LiMgBN<sub>2</sub> (I-4m2) was studied in HSE, where its E<sub>form</sub> equals -1.0 eV/atom. K<sub>2</sub>TcI<sub>6</sub> (P2<sub>1</sub>/c) was studied in r²SCAN, where its largest site-resolved magnetic moment equals 2.39 μ_B, its μ<sub>0M</sub> equals 0.00 T and its energy of the lowest non-ferromagnetic order relative to the ferromagnetic state equals -7 meV per magnetic atom. Within GGA-PBEsol, Mg3Ni4Al8 (Fm-3m) is found to have a magnetic moment per atom of 0.0 μ_B/atom. Within PBE+U linear response, Mn(NH3)S (P-1) (transition: Néel) is found to have a Weiss constant θ from linear-response J<sub>ij</sub> of -862 K. FeH5LiTh (No. 44) was studied in HSE06 with spin-orbit coupling, where its theoretical E<sub>g</sub> equals 0.9 eV. MnVO<sub>3</sub> (R-3) was studied in r²SCAN, where its E<sub>form</sub> equals -2.4 eV/atom. Within GGA-PBE, BaSrCa<sub>2</sub>Sn<sub>2</sub> (Pmn2<sub>1</sub>) is found to have a mass density of 4.07 g cm⁻³ and a cohesive energy per atom of 2.96 eV/atom. Within r²SCAN, FeO3Tl (No. 194) is found to have an E<sub>form</sub> of -1.2 eV/atom. Ti<sub>3</sub>O (R-3m) was studied in GGA-PBEsol, where its E<sub>form</sub> equals -1.4 eV/atom. Within GGA-PBE, NdB12 (Fm-3m) is found to have a mass density of 4.19 g cm⁻³, a decomposition energy (negative if stable) of 48 meV atom⁻¹ and an electronic DOS g(E<sub>F</sub>) of 0.08 per eV per atom. Within r2SCAN+U, rhombohedral CrCl<sub>3</sub> (R-3) (remark: the magnetic order is undecided) is found to have a largest site-resolved magnetic moment of 2.76 μ_B, a μ<sub>0M</sub> of 0.37 T and an energy of the lowest non-ferromagnetic order relative to the ferromagnetic state of 0.0 meV per magnetic atom. As measured, CrCl3 (R-3) has an ordered moment of 2.86 μB (for Cr, at 5.5 K, by neutron diffraction, on a single crystal) and a saturation magnetisation of 0.39 T (BiI3 type). CeCu2Ge2 (No. 139) was studied in GGA-PBE, where its E<sub>form</sub> equals -0.5 eV/atom. Within r2SCAN+D4, GaSe<sub>3</sub>S<sub>3</sub>Br<sub>3</sub> (P-1) is found to have a magnetic moment per atom of 0.0 μ_B/atom. CsBiO<sub>2</sub> (Pbcm) was studied in r2SCAN+rVV10, where its mass density equals 6.50 g cm⁻³, its decomposition energy (negative if stable) equals 43 meV atom⁻¹ and its cohesive energy per atom equals 3.72 eV/atom. Sr<sub>5</sub>Ta<sub>4</sub>O<sub>15</sub> (P-3c1) was studied in r2SCANh, where its E<sub>form</sub> equals -3.3 eV/atom. Within r²SCAN, WReB<sub>2</sub> (Amm2) is found to have an E<sub>form</sub> of -0.2 eV/atom. Na<sub>2</sub>TiIrO<sub>6</sub> (P2<sub>1</sub>/c) was studied in r²SCAN, where its atomic volume equals 11 Å3/atom. Within GGA-PBE, NbFe<sub>6</sub>Ge<sub>6</sub> (P6/mmm) is found to have a magnetic moment per atom of 0.0 μ_B/atom. Within r2SCAN+D4, AuSbF8 (P-1) is found to have an atomic volume of 15 Å3/atom. Within r2SCAN+U, MnFeF<sub>4</sub> (P2/m) is found to have a mass density of 4.11 g cm⁻³. Ta3Nb4V (Im-3m) was studied in r²SCAN, where its largest site-resolved magnetic moment equals 1.75 μ_B, its μ<sub>0M</sub> equals 0.00 T, its Fermi-level spin polarization magnitude equals 0.0 % and its energy of the lowest non-ferromagnetic order relative to the ferromagnetic state equals -64 meV per magnetic atom. CdGa<sub>2</sub>SiAs<sub>4</sub> (I-42m) was studied in r2SCAN+rVV10, where its mass density equals 5.21 g cm⁻³, its decomposition energy (negative if stable) equals 11 meV atom⁻¹ and its cohesive energy per atom equals 3.36 eV/atom. WB<sub>3</sub>P<sub>5</sub> (P6<sub>3</sub>mc) (compare: mixture) was studied in GGA-PBEsol, where its PBEsol equilibrium volume equals 12.99 Å3/atom and its E<sub>f</sub> (PBEsol) equals -0.419 eV/atom. Within r2SCAN+rVV10, cubic Rb<sub>3</sub>Sb is found to have a mass density of 3.76 g cm⁻³, a decomposition energy (negative if stable) of -55 meV atom⁻¹ and a cohesive energy per atom of 1.84 eV/atom. As measured, Rb3Sb (cubic) has a density of 3.64 g/cm³ (X-ray density).